When Mo₂SSe₂Te (space group R3m, #160) (-1.2% biaxial strain parallel to (0001)) is calculated with r2SCAN+D3(BJ), the lowest zone-center optical phonon frequency (negative if imaginary) is 27.12 cm^-1.

In the lab, unstrained VBiO4 (monoclinic scheelite (clinobisvanite), C2/c) shows a highest zone-centre phonon of 826 cm⁻¹ (powder, Raman spectroscopy). When VBiO₄ (space group C2/m, #12) (constrained to the InVO₄ lattice) is calculated with HSE (remark: without LO-TO splitting), the ω_max(Γ) is 987 cm^-1.